ordered Ba0.5Sr0.5Si2O2N2 [P1]; G0W0 with the Bethe-Salpeter equation (from r²SCAN); computed G0W0+BSE optical gap: 6.13 eV; energy of the lowest-lying direct excitonic state at the G₀W₀+BSE level: 6.13 eV; computed excitonic binding energy entering the optical bandgap: 0.52 eV
Sr2AlNbO6 [Fm-3m], (311) surface; r2SCAN (remark: may be polar); surface formation energy: 2.4 J/m2
Cs2TeS4 (110) [C2/m]; r²SCAN+rVV10; surface formation energy: 0.3 J/m2
BYF [I222]; r2SCAN; volume per atom: 14 Å³ per atom
Ni2MgO4 [I41/amd]; HSE06; computed min. direct gap: 2.36 eV; mass density: 4.95 g/cm^3; formation energy ΔEcp relative to the most competing phases: 69 meV/atom
LiSbTeO6 [P-31c]; diffusion Monte Carlo on cohesion (with LDA's fixed nodes, against r²SCAN); diffusion Monte Carlo correction to the cohesive energy: -0.10 eV per atom
FeNb (0001) [R-3m]; r2SCAN; surface formation energy: 2.5 J/m2
Zn4SeS3 [R3m]; r2SCAN; magnetic moment: 0.0 μB/atom
CdIn4Sb4S [R3m], (11-20) surface; r2SCAN; surface formation energy: 0.4 J/m2
ordered AlAs0.75P0.25 [P-43m]; r2SCAN; elastic shear modulus: 47 GPa; modulus of elasticity in tension: 117 GPa
Cr3Mg2LuS8 (01-12) [R-3m]; r2SCAN; surface formation energy: 0.7 J/m2
Heusler MnNi2Ge [Fm-3m]; r2SCAN; largest site-resolved magnetic moment: 3.68 Bohr magnetons; magnetization: 1.06 T; abs(P(EF)): 21 %; energetic preference for ferromagnetism over the lowest-lying alternative ordering: 83 meV per magnetic atom
NbTi2Si [Cmcm]; r2SCAN; volume per atom: 16 Å³ per atom
AlAuTi (0001) [P63/mmc]; r2SCAN; E_vac − EF: 3.6 eV
WSrBa2O6 [Fm-3m]; r2SCAN; volume per atom: 16 Å³ per atom
MgCu2-type Rh2Ba; r2SCAN; bulk modulus B0: 105 GPa
VAl2F9 [P-3m1]; r²SCAN+U; elastic shear modulus: 68 GPa; modulus of elasticity in tension: 173 GPa
iron dititanate [Cmcm]; r²SCAN+U; mass density: 4.13 g/cm^3; formation energy ΔEcp relative to the most competing phases: 2 meV/atom
PdCr3N [P-4m2]; r2SCAN; largest site-resolved magnetic moment: 2.60 Bohr magnetons; magnetization: 0.00 T; abs(P(EF)): 0.00 %; energetic preference for ferromagnetism over the lowest-lying alternative ordering: -428 meV per magnetic atom
ZnRu4Si3 [P4/mmm]; PBEsol+DMFT at 600 K with a fixed double counting, paramagnetic; Eg (DMFT, paramagnetic): 0.0 eV; correlation-induced mass enhancement calculated with DMFT: 1.11; Sommerfeld parameter γ per f.u. in dynamical mean-field theory (DMFT): 10.3 mJ/(mol K²); DMFT instantaneous local magnetic moment: 1.39 Bohr magnetons; DMFT local moment m_loc on long timescales: 0.02 Bohr magnetons
SnIn2ZnSb4 [I-42m]; r²SCAN+rVV10; magnetic moment: 0.0 μB/atom
Ni7Ge4 [Imm2]; r2SCAN; volume per atom: 12 Å³ per atom
VCuF6 [P-1]; r²SCAN+U; bulk modulus B0: 29 GPa
PbSc3N2 [P63/mmc], (10-12) surface; PBEsol; E_vac − EF: 3.1 eV
SnAg2TeSe2 [Cmc21]; HSE06; computed min. direct gap: 0.75 eV; computed Eg (with SOC): 0.62 eV
CaMoO3 [Pnma]; r²SCAN+U; largest site-resolved magnetic moment: 1.05 Bohr magnetons; energetic preference for ferromagnetism over the lowest-lying alternative ordering: -39 meV per magnetic atom
ScCuSe2 (101) [I-42d]; r²SCAN+rVV10; surface formation energy: 0.5 J/m2
Zn2As2O7 [Fd-3m]; HSE06; magnetic moment: 0.0 μB/atom
rock-salt KBr [Fm-3m]; diffusion Monte Carlo on cohesion (with LDA's fixed nodes, against r²SCAN+rVV10); diffusion Monte Carlo correction to the cohesive energy: 0.01 eV per atom
ZnSr2TeO6 [C2/m]; HSE06; computed bandgap energy: 3.5 eV; vs experiment: band gap = 4.14 eV (powder, 298 K, diffuse reflectance)
MgGeAs2 [I-42d], (110) surface; r2SCAN; ionization potential (IP): 5.4 eV
alpha-magnesium sulfate; r2SCAN; mass density: 3.02 g/cm^3; formation energy ΔEcp relative to the most competing phases: -79 meV/atom; E_coh: 4.79 eV per atom; vs experiment: density = 2.93 g/cm³; MgSO4 (phase not stated): cohesive energy = 2708.1 kJ/mol (298.15 K, atomisation enthalpy at 298 K)